- BiCu3O2(SeO3)2Cl [Pmmn, #59]: HSEsol atomic volume 14 Å³/atom; vs expt.: volume = 14.73 Å³/atom (diffraction)